DFT results

formula  space group  case  functional  remark  result  experimental value
gamma-InSe  R3m, rhombohedral  +1.5% shear deformation between [1-100] and [0001]  rVV10  without LO-TO splitting  highest optical phonon frequency at Γ 211 cm^-1  unstrained InSe (gamma (layered), R3m): highest zone-centre phonon = 227 cm⁻¹ (Raman)
MgTiRu2  P4/mmm, tetragonal  fixed MgVRu2 cell  optB88-vdW  -  electronic density of states near the Fermi level (within about 0.2 eV) 0.906 states/eV per atom; mean Fermi speed 4.051 10⁵ m/s  -
Mg4S5O3  R3, rhombohedral  -  r²SCAN  -  orientationally averaged effective hole mass (harmonic average) 1.579 m0; ω_max(Γ) of the simulation cell 656.7 cm^-1; mixing energy relative to MgO2 and MgS2 in the Pa-3 structure 28.43 meV atom⁻¹  -
HfZrPtS6  P3m1, trigonal  -  rVV10  -  E_form -1.29 eV atom⁻¹  -
TaVGa2  Amm2, orthorhombic  -  r²SCAN  without LO-TO splitting  highest optical phonon frequency at Γ 312 cm^-1  -
Sr2Mg2Au2SiGe3  C2, monoclinic  -  r2SCAN+SOC  -  volume per atom 21.3 Å3/atom  -
SrRh2SiAs  I4mm, tetragonal  -  PET-OMAD-S (machine-learned potential)  -  min. optical phonon freq. at Γ (imag. as negative) 134.6 cm^-1  -
Li2CdSiSeTe3  Cm  -  SevenNet-l3i5 (machine-learned potential)  without LO-TO splitting  highest optical phonon frequency at Γ 371 cm^-1  -
1T-PtSe2  P-3m1  -  r²SCAN  -  electronic density of states near the Fermi level (within about 0.2 eV) 0.133 states/eV per atom  -
TaReMoP3  Cm  -  SCAN  -  electronic density of states near the Fermi level (within about 0.2 eV) 0.392 states/eV per atom  -
Mg2ZrS4  C2/m, monoclinic  -  PBEsol  doubtful  ⟨ε_∞⟩ 6.788; n_avg (long-wavelength limit, mean over directions) 2.605  -
Mg3Zn2S3Se2  R3m, rhombohedral  -2.25% [1-100] uniaxial strain  PBEsol  without LO-TO splitting  highest optical phonon frequency at Γ 385 cm^-1  -
TaMo7  P4/mmm, tetragonal  -  PET-OMat-S (machine-learned potential)  -  min. optical phonon freq. at Γ (imag. as negative) 130.3 cm^-1  -
Sn4PbSe5  I4/m, tetragonal  -  SOGGA  -  min. optical phonon freq. at Γ (imag. as negative) 40.35 cm^-1  -
SrCaZn  P4/nmm, tetragonal  -  HSEsol  without LO-TO splitting  highest optical phonon frequency at Γ 214 cm^-1  -
Zr3TaC2N2  R-3m, rhombohedral  ε_biax = -3% in the (0001) plane  PET-OMat-S (machine-learned potential)  -  energy relative to the unstrained structure 32.61 meV atom⁻¹; ⟨σ_∥⟩ (tension positive) -15.02 GPa  -
Ba2TiFeO6  Fm-3m, cubic  -  PET-OMat-S (machine-learned potential)  -  B_0 132 GPa  -
W3NbSi2C6  P3m1, trigonal  -  PBEsol  without LO-TO splitting  highest optical phonon frequency at Γ 760 cm^-1  -
LaZnSn2  P4/nmm, tetragonal  -  HISS  -  min. optical phonon freq. at Γ (imag. as negative) 56.53 cm^-1  -
KIrSe2  R-3m, rhombohedral  -  GAM  -  E_form -0.39 eV atom⁻¹  -
TaMo5  Cmmm, orthorhombic  -  r2SCAN+SOC  -  E_form -0.09 eV atom⁻¹  -
half-Heusler TiPtGe  F-43m  -1.5% biaxial strain in the (110) plane  r²SCAN  -  energy relative to the unstrained structure 7.406 meV atom⁻¹; ⟨σ_∥⟩ (tension positive) -4.632 GPa  -
chalcopyrite AgInSe2  -  -  MS2  doubtful: it includes the strain energy of another functional's geometry  E_form -0.37 eV atom⁻¹  formation enthalpy = -241.8 kJ/mol
Cu4Zn3Al  I4/mmm  -  WC  -  volume per atom 12.3 Å3/atom  -
AgAuZnCl4  I-4  -  PBEsol+D3(BJ)  -  ⟨ε_∞⟩ 4.018; n_avg (long-wavelength limit, mean over directions) 2.004  -
ZrS  P4/nmm, tetragonal  -  r²SCAN  -  unit cell dimension a 3.593 Å; lattice parameter c 5.574 Å; crystallographic density D_x 5.689 g/cc; nearest-neighbor distance averaged over all atoms 2.622 Å; average distance d_avg from S to the 6 nearest atoms 2.677 Å  a = 3.55, c = 6.31 Å (tetragonal)
Rh5Pb  R32, rhombohedral  -  PBEsol  -  min. optical phonon freq. at Γ (imag. as negative) 50.98 cm^-1  -
Mg2SeTe  R-3m  -  PBEsol  -  conduction-band effective mass 0.24 m0  -
Zr3V3Au2  R32, rhombohedral  -  PBEsol  -  volume per atom 17.1 Å3/atom  -
Be2Zn4S2TeSe3  C2, monoclinic  -  HSE06  -  theoretical energy gap 2.78 eV  -
TeAsF  P3m1  -  PET-MAD-S 1.6+D3(BJ) (machine-learned potential)  doubtful: it relaxed to a cell whose proportions differ from the given one's by over 8%  E_form -0.84 eV atom⁻¹  -
Ti2NbC2Si  P-6m2  -  PET-MAD-S 1.6 (machine-learned potential)  without LO-TO splitting  highest optical phonon frequency at Γ 632 cm^-1  -